Calculated properties

Compound & Symmetry & experiment & Functional & Remark & Result \\
\hline
orthorhombic Cs2SO4 & Pnma & formation enthalpy = -1443 kJ/mol (orthorhombic) & PBE & - & enthalpy of formation -1.86 eV per atom \\
CdI2-type MnI2 & - & - & r²SCAN0 & - & average volume per atom 35.9 Å³ per atom \\
TiBr2 & P-3m1 & - & PBE0 & in its own antiferromagnetic order & net magnetization 0.00 Bohr magnetons per atom \\
cubic BaB6 & Pm-3m & a = 4.28 Å (CaB6 type, X-ray diffraction) & HSE06 & - & unit-cell edge length a 4.256 Å \\
tetragonal CeCoIn5 & P4/mmm & bulk modulus = 72.8 GPa & PBEsol & - & bulk modulus B0 78 GPa \\
rhombohedral Bi2MnTe4 & R-3m & band gap = 0.17 eV (single crystal, 30 K, infrared interband onset) & HSE06 & - & calculated Eg^dir 1.42 eV \\
LuCo3B2 & P6/mmm & - & HSE06 & - & enthalpy of formation -0.30 eV per atom \\
rock-salt PbSe & Fm-3m & shear modulus = 25.3 GPa (rock salt, ultrasonic sound velocity), Young's modulus = 65.2 GPa (300 K, ultrasonic pulse-echo), Poisson's ratio = 0.27 (polycrystal), C11 = 123.7 GPa (rock salt, 298 K), C12 = 19.3 GPa (rock salt, 298 K) & MS2 & - & effective isotropic shear modulus μ 29.8 GPa; Young's modulus (isotropic average) 75.5 GPa; Poisson's ratio (polycrystalline average) 0.266; single-crystal elastic constant C11 137 GPa; single-crystal elastic constant C12 12.0 GPa; single-crystal elastic constant C13 12.0 GPa \\
hexagonal BaMnO3 & P6_3mc & - & LDA & of the electrons alone, at long wavelengths & refractive index n 2.61; birefringence magnitude 1.11 \\
monoclinic AuTeI & P2_1/c & optical gap = 0.9 eV (approximate value, spectral reflectance) & PBE0 & - & calculated Eg^dir 2.29 eV \\
MgAl2O4 spinel & Fd-3m & - & B3LYP & - & calculated Eg^dir 7.55 eV \\
monoclinic Ba6SbB3S12 & P2_1/c & - & PBEsol & - & unit-cell edge length a 12.768 Å; lattice parameter b 20.903 Å; cell parameter along the c axis 8.278 Å; ∠(a, c) 101.50 degrees \\